When a two-dimensional structure of ordered GaSe₀.₅S₀.₅ in R3m, No. 160 (layer count 1) is calculated with PBE+D3(BJ), the calculated bandgap energy is 2.2 eV.

We ran RPBE on zirconium silicate(100) in I-4m2, No. 119 (film thickness 5.6 Å) and found that its conduction band minimum below the vacuum level is 2.4 eV.

We ran PBEsol on S substituting for N (site 3 of 4) in Sc5InN6 in Cmmm (1 in 12) and found that its cell parameter a is 4.580 Å, its lattice constant b is 13.67 Å, its c lattice constant is 4.574 Å, its ⟨dNN⟩ (dopant site, 6-fold coordination) is 2.441 Å and its volume change per atom is 4.315 %.

When M'-type yttrium tantalate(010) (film thickness 16.6 Å) is calculated with PBE, the conduction band minimum below the vacuum level is 3.5 eV.

We ran LDA on a Ta dopant on a Mo site (TaMo) in ordered W₀.₅Mo₀.₅Te₂ in P-6m2, No. 187 (1/4 substitution) (remark: doubtful: it includes the strain energy of another functional's geometry) and found that its ΔE_sub is 0.0 eV.

When a neutral Ag vacancy in rock-salt AgBr in Fm-3m (32-atom cell) is calculated with LDA, the calculated largest gap near EF is 0.736 eV and the calculated energy gap between occupied and unoccupied states is 0.000 eV. In the lab, undoped AgBr (Fm-3m) shows a band gap of 2.69 eV (4.2 K, optical absorption).

We ran PBE on yttrium orthoaluminate(11-20) in R-3c, No. 167 (film thickness 5.3 Å) and found that its ionization potential is 6.2 eV.

We ran r²SCAN on S substituting for O in alpha-AgGaO2 in R-3m (1 in 14) and found that its ΔE_sub is 2.9 eV.

When Mg₇Ge₇C₂N₁₂ in P-1, No. 2 (near pair) is calculated with PBEsol, the defect–defect interaction energy (negative if attractive) is -0.752 eV.

When Si5CGe4 in R3m is calculated with PBEsol (remark: without LO-TO splitting), the highest Γ-point phonon frequency is 732 cm-1.

We ran PBE0+D3(BJ)-ATM on Bi substituting for Sn in SnGe2O6 in C2/c (1 in 4) and found that its calculated largest gap near EF is 2.071 eV, its calculated energy gap between occupied and unoccupied states is 1.782 eV, its total magnetization of the cell is 1 μB and its largest atomic spin magnetic moment is 0.194 μB.

We ran HSEsol on neutral antisite Hf on the Sn sublattice (HfSn) (site 2 of 2) in HfSn₃O₈ in Cmmm, No. 65 (simulation box of 24 atoms) and found that its calculated largest gap near EF is 3.554 eV and its calculated energy gap between occupied and unoccupied states is 3.554 eV.

When a neutral H interstitial defect (Hᵢ) in ordered Ge₁.₅Si₁.₅N₄ in P-6, No. 174 (28-atom supercell, referenced to the pure elements) is calculated with SevenNet-l3i5 (machine-learned potential), the energy of formation is 0.5 eV.

We ran LDA on the (001) face of low cristobalite (silica) (film thickness 7.0 Å) and found that its ionization potential is 8.3 eV. Experiment gives SiO2 (amorphous) an ionisation energy of 9.4 eV.

When Mo₃VS₈ in Imm2, No. 44 is calculated with r²SCAN+D3(BJ)-ATM (remark: doubtful), the electronic DOS in a window of about ±0.4 eV centered on the Fermi energy is 0.228 states/eV per atom.

When Ti₂SO(010) in Imm2, No. 44 (film thickness 6.1 Å) is calculated with r²SCAN (remark: doubtful: it includes the strain energy of another functional's geometry), the γ_surf is 1.7 J m⁻².

We ran PBE on the (001) surface of PdSi in P213 (4.9 Å film) and found that its γ_surf is 0.6 J m⁻².

We ran r²SCAN+D3(BJ) on a sheet of Ga2TeS in R3m (1 layer) and found that its cleavage energy is 0.3 J m⁻².

When Sr2CaF6 in P-3m1 is calculated with PBEsol, the reciprocal of the direction-averaged inverse hole effective mass is 2.963 m_0.

When a Pt dopant on an Ir site (PtIr) in TaIrSi in Pnma, No. 62 (1/8 substitution) is calculated with PBEsol, the electronic DOS in a window of about ±0.4 eV centered on the Fermi energy is 0.330 states/eV per atom.

When a neutral missing C atom (VC) in Sn₂CGe in P-4m2, No. 115 (32-atom supercell, referenced to the pure elements) is calculated with PBE, the energy of formation is -1.8 eV.

We ran HSE06@PBE on In₂AlAs₂Sb(010) in Imm2, No. 44 (film thickness 8.6 Å) (remark: doubtful: the k-points may have missed a band edge, or a crossing of bands) and found that its conduction band minimum below the vacuum level is 3.7 eV.

We ran r²SCAN on neutral antisite Bi on the Te sublattice (BiTe) (6-fold site) in a sheet of GeBi₂Te₄ (28-atom simulation cell, biaxially strained in-plane by +1%) and found that its electron work function is 5.1 eV.

We ran LDA on the (010) surface of Sb4Te3Se3 in Cm (4.1 Å film) and found that its γ_surf is 0.3 J m⁻².

When sphalerite zinc selenide(110) (film thickness 12.2 Å) is calculated with HSE06, the calculated bandgap energy is 2.7 eV. In the lab, bulk ZnSe (zincblende, F-43m) shows a band gap of 2.82 eV (direct).

We ran WC on a slab model of the (100) surface of tin antimonide (roughly 15 Å in thickness, outermost Sn sites occupied by Pb) and found that its electron work function is 4.0 eV.

We ran AM05 on MgCd₂Zn₃O₆ in P31m, No. 157 and found that its atomic volume is 13 A^3/atom.

We ran PBE on a sheet of HfPt3S3Te4Se (remark: doubtful: it includes the strain energy of another functional's geometry) and found that its ΔE_mix vs. isostructural 2D HfPt₃S₃Se₅ and 2D HfPt₃S₃Te₅ is 9.189 meV atom⁻¹.

We ran LDA on Li₂GaPTe(110) in P4/mmm, No. 123 (film thickness 10.1 Å) (remark: doubtful: it includes the strain energy of another functional's geometry) and found that its γ_surf is 0.4 J m⁻².

We ran r²SCAN on a two-dimensional structure of Sb₂STe₂ and found that its ionization potential is 5.4 eV.

When TiMo₃CN₃ in P3m1, No. 156 is calculated with SCAN, the electronic DOS in a window of about ±0.4 eV centered on the Fermi energy is 0.319 states/eV per atom.

When BiInS₃(010) in P2₁/m, No. 11 (film thickness 5.8 Å) is calculated with PBEsol, the ionization potential is 5.4 eV.